| Crystal | Space group | System | measured | Functional | Remark | Result |
|---|---|---|---|---|---|---|
| Cd1 Cu2 Mg1 O4 | R3m | - | - | PET-OMat-S (machine-learned potential) | - | wavenumber of the lowest-lying optical phonon at the Brillouin zone centre (negative if imaginary) 43.76 cm^-1 |
| ordered W0.5Mo0.5 | Cmmm | - | - | RPBE | - | E_form 0.00 eV per atom |
| titania (TiO2) | P3_121 | - | TiO2 (anatase, I41/amd): smallest direct gap 3.5 eV | AM05+U | - | calculated lowest direct bandgap 3.774 eV |
| Ge1 Pd1 Ti1 | P-62m | biaxially strained by -1% in the (0001) plane | unstrained Ge1 Pd1 Ti1 (P-62m): volume 15.52 Å³/atom (293 K, diffraction) | SevenNet-0 (machine-learned potential) | - | average volume per atom 15.9 Å³ per atom |
| BeAg4O6 | R-3m | - | - | SevenNet-l3i5 (machine-learned potential) | - | wavenumber of the lowest-lying optical phonon at the Brillouin zone centre (negative if imaginary) -294.1 cm^-1 |
| Mn1 Ni6 Pt1 | P4/mmm | P = 10 GPa | - | PBE | - | unit-cell parameter a 3.555 Å; c 7.118 Å; density 11.12 g/cm3; average distance from each atom to its closest neighbor 2.485 Å; minimum first-shell distance around Mn 2.476 Å; maximum distance from Mn to its first-shell neighbors 2.514 Å |
| O6 Si2 Sn1 | C2/c | biaxially strained by -0.5% in the (100) plane | - | PBEsol | - | calculated band-gap energy 3.24 eV |
| glaserite-type K3NaCr2O8 | - | - | - | PBE | doubtful | hole effective mass (harmonic mean over directions) 4.321 m0 |
| B3 Ga1 P4 | Amm2 | ordered Ima2 structure | - | PW91 | doubtful: it includes the strain energy of another functional's geometry | relative energy E_rel (reference: P-43m ordering) 8.889 meV atom⁻¹ |
| Ba2 O9 Sn3 Sr1 | P-3m1 | - | - | LDA | - | effective mass of electrons 0.13 m0 |
| Ce1 Cs1 O2 | P4/mmm | +2% uniaxial deformation along [001] | - | r2SCAN | doubtful: the run may have ended in a false, metastable or unconverged electronic or spin state | magnetic moment per atom 0.07 μB/atom |
| diiron carbide (Fe2C) | Pnnm | biaxially strained by +1.5% in the (100) plane | - | PBEsol | - | maximum distance from C to its first-shell neighbors 1.930 Å; lattice strain Δd/d0 of the (100) planes -1.577 % |
| Re1 Si1 Ti1 | P-62m | +3% uniaxial deformation along [0001] | - | SevenNet-l3i5 (machine-learned potential) | without LO-TO splitting | ω_max(Γ) 362 cm^-1 |
| Al1 As1 In1 P1 | Pmm2 | biaxially strained by +0.75% in the (001) plane | - | PW91 | - | average volume per atom 24.9 Å³ per atom |
| pyrochlore ytterbium titanate | - | (001) in-plane biaxial strain of +4.5%, no out-of-plane cell relaxation | - | PBEsol | without LO-TO splitting | ω_max(Γ) 725 cm^-1 |
| Al1 N2 W1 | P3m1 | - | - | MACE-MPA-0 (machine-learned potential) | without LO-TO splitting | ω_max(Γ) 655 cm^-1 |